DFT results

Within PBEsol, In2GaAlS6 in Cm (+1% biaxial strain in the (010) plane) is found to have a maximum distance from In to its first-shell neighbors of 2.964 angstrom and an out-of-plane strain ε⊥ for the (010) orientation of -0.317 %.
Mg3Zn2CdO6 in Pm (-2.4% uniaxial strain along [010]) was studied in r2SCAN, where its length of lattice vector a equals 5.746 angstrom, its b-axis length equals 3.196 angstrom, its unit-cell parameter c equals 8.119 angstrom, its density equals 4.590 g/cm^3, its mean nearest-neighbor separation equals 1.980 angstrom and its shortest center-to-vertex distance in the Mg coordination polyhedron equals 1.944 angstrom.
PbSi2CGe2 in P3m1, #156 was studied in PBEsol, where its cell volume per atom equals 20.2 Å^3/atom.
Within PW91, BaLa2TiO6 in R32, #155 is found to have a cell volume per atom of 18.2 Å^3/atom.
Within revPBE+D3(BJ), MgO is found to have an E_f of -2.83 eV atom⁻¹. As measured, MgO (Fm-3m) has a formation enthalpy of -601.7 kJ/mol (298.15 K, coarse-grained).
orthorhombic MgGeN2 (-2% isotropic strain within the (001) plane) was studied in LDA, where its maximum distance from N to its first-shell neighbors equals 2.070 angstrom and its out-of-plane strain ε⊥ for the (001) orientation equals 1.300 %.
TlNaPb2I6 in P4/mmm was studied in PBEsol (remark: without LO-TO splitting), where its highest-frequency Γ mode without LO–TO splitting equals 124 1/cm.
Within HSEsol, a two-dimensional (2D) nanosheet of ordered Hf0.8Zr0.2Se2 is found to have a theoretical E_gap of 1.27 eV.
RuNbO4 in Cmmm was studied in LDA, where its electronic density of states near the Fermi level (within about 0.2 eV) equals 0.659 states/eV per atom, its spin polarisation near the Fermi level equals -38.15 % and its highest spin magnetic moment among all atomic sites equals 0.628 Bohr magnetons.
SnBiSbTe4 in R3m, #160 was studied in rVV10, where its E_f equals -0.21 eV atom⁻¹.
Within HSE06@PBE, Lu2TaNbO8 in P2, #3 (-2.25% [100] uniaxial strain) is found to have a theoretical E_gap of 5.87 eV.
Within PBEsol, BaPbSn2O6 in Pmm2, #25 (remark: doubtful: it includes the strain energy of another functional's geometry) is found to have an E_f of -1.77 eV atom⁻¹.
Sb2Te3 in R-3m, #166 (+1% isotropic strain within the (0001) plane) was studied in PET-MAD-S 1.6+D3(BJ) (machine-learned potential), where its cell volume per atom equals 33.2 Å^3/atom. As measured, unstrained Sb2Te3 (R-3m) has a volume of 31.97 Å³/atom (302 K, diffraction).
Within PBEsol, ZnIn2S4 in I-4, #82 is found to have an elastic tensor component C13 of 27.18 GPa, an elastic tensor component C33 of 54.25 GPa, an elastic tensor component C44 of 27.48 GPa, a Hill-averaged Poisson ratio of 0.267, a polycrystalline P-wave velocity of 3.835 km s⁻¹ and a transverse elastic wave velocity in the polycrystal of 2.162 km s⁻¹.
Within LDA, CoP6Te2 in P-62m, #189 is found to have a lowest Γ-point phonon frequency excluding acoustic modes (imaginary reported as negative) of -225.0 1/cm.
Within PBE, CoNi2CuAl4 in Pmmm, #47 is found to have a cell volume per atom of 12.3 Å^3/atom.
Within PET-OMAD-S (machine-learned potential), ordered Mg0.6Zn0.4O in C2/m, #12 (-1.6% isotropic strain within the (001) plane) is found to have a ΔE vs. the undeformed cell of 5.305 meV atom⁻¹ and a mean in-plane stress (negative in compression) of -5.660 GPa.
Within PBEsol+U, zinc-blende ZnS in F-43m (remark: doubtful: it includes the strain energy of another functional's geometry) is found to have a relative energy E_rel (reference: P63mc structure) of -0.54 meV atom⁻¹.
Within PBE+D3(BJ), ordered ZrBr2.5Cl1.5 in P1, #1 (-2.4% isotropic strain within the (010) plane) (remark: doubtful) is found to have a direction-averaged hole mass mh (harmonic mean) of 1.464 m_e.
Within PBEsol, Ga2AlAs3 in Cm, #8 (50% unlike-species pairs, Cm ordering) is found to have a length of lattice vector a of 20.89 angstrom, a b-axis length of 4.025 angstrom, a unit-cell parameter c of 6.964 angstrom, a density of 4.706 g/cm^3, a mean nearest-neighbor separation of 2.461 angstrom and a β (conventional cell) of 109.4 °.
PbGe5C2 in P3m1, #156 was studied in optB88-vdW, where its electronic density of states near the Fermi level (within about 0.2 eV) equals 0.382 states/eV per atom.
CdZn5O6 in Cm, #8 was studied in PBE, where its shortest center-to-vertex distance in the Cd coordination polyhedron equals 2.175 angstrom and its maximum distance from Cd to its first-shell neighbors equals 2.227 angstrom.
Within PBEsol, Rb2KVO8 in I-42m, #121 is found to have a cell volume per atom of 15.2 Å^3/atom.
Within LDA, Ga5AlP5As in Cm, #8 (+1% biaxial (001) strain at constant perpendicular cell length) is found to have a mean nearest-neighbor separation of 2.311 angstrom, a shortest center-to-vertex distance in the Al coordination polyhedron of 2.385 angstrom and a maximum distance from Al to its first-shell neighbors of 2.511 angstrom.